Simulation summary

HSE06+D3 predicts that monoclinic manganese tungstate (space group P2/c, No. 13) (remark: D3 may have made this false) has a calculated minimum direct band gap of 3.48 eV.
r2SCAN+rVV10 predicts that BiMg<sub>2</sub>VO<sub>6</sub> (space group Pnma) has an E<sub>form</sub> of -2.52 eV atom⁻¹.
PET-MAD (a learned potential that was trained on r2SCAN), at its own relaxed structure and not DFT's predicts that cubic rubidium sulfide has a cell volume per atom of 38.9 Å^3/atom. In the lab, it shows a volume of 37.31 Å³/atom (diffraction).
HISS gives CdI2-type GeI2 (space group P-3m1) (on the r2SCAN+rVV10 structure) a calculated minimum direct band gap of 2.89 eV. Experiment gives it a band gap of 2.59 eV (optical measurement).
BEEF-vdW predicts that A15 Cr<sub>3</sub>Ga (space group Pm-3n) has a net magnetic moment μ of 0.00 μ_B/atom.
r2SCAN meta-GGA predicts that chalcopyrite AgFeSe2 (space group I-42d) has a Fe spin magnetic moment m<sub>s</sub> of 3.45 μB.
rev-vdW-DF2 gives tin(IV) fluoride (SnF<sub>4</sub>) (space group I4/mmm) an a-axis length of 4.122 angstrom and a length of lattice vector c of 7.963 angstrom. In the lab, it shows a = 4.05, c = 7.93 Å (tetragonal).
G0W0@r2SCAN gives anduoite (ruthenium diarsenide) (on the r2SCAN structure) a calculated minimum direct band gap of 1.11 eV.